Computed values

* Ga3 O1 (space group P6_322, no. 182): MACE-MPA-0 (machine-learned potential) cell volume per atom 16.9 Å³/atom
* ordered LaZnAl0.75In0.25 (space group Pm, no. 6): HISS cell volume per atom 23.9 Å³/atom
* Mo1 P2 (space group Cmc2_1, no. 36), +1.5% uniaxial strain along [100]: r²SCAN+D3(BJ) cell volume per atom 14.6 Å³/atom
* C6H3F3 (space group C2/c, no. 15), at 1.5 GPa: r²SCAN+D3(BJ) cell volume per atom 9.7 Å³/atom [experimental value: C6H3F3 (C2/c) at ambient pressure: volume = 11.65 Å³/atom (233 K, diffraction)]
* Na2 O1 (space group Fd-3m, no. 227), +2% biaxial strain in the (111) plane: r²SCAN0 cell volume per atom 41.1 Å³/atom [experimental value: unstrained Na2 O1 (Fm-3m): volume = 14.25 Å³/atom (diffraction)]
* Ba1 Sb1 (space group C2/m, no. 12): DFT-PBEsol cell volume per atom 38.1 Å³/atom
* Na2ZnSiTe4 (space group I-4): DFT-HSE06 cell volume per atom 33.3 Å³/atom
* B2 O9 S2 (space group C2, no. 5), +1.5% biaxial strain in the (001) plane: rev-vdW-DF2 cell volume per atom 10.9 Å³/atom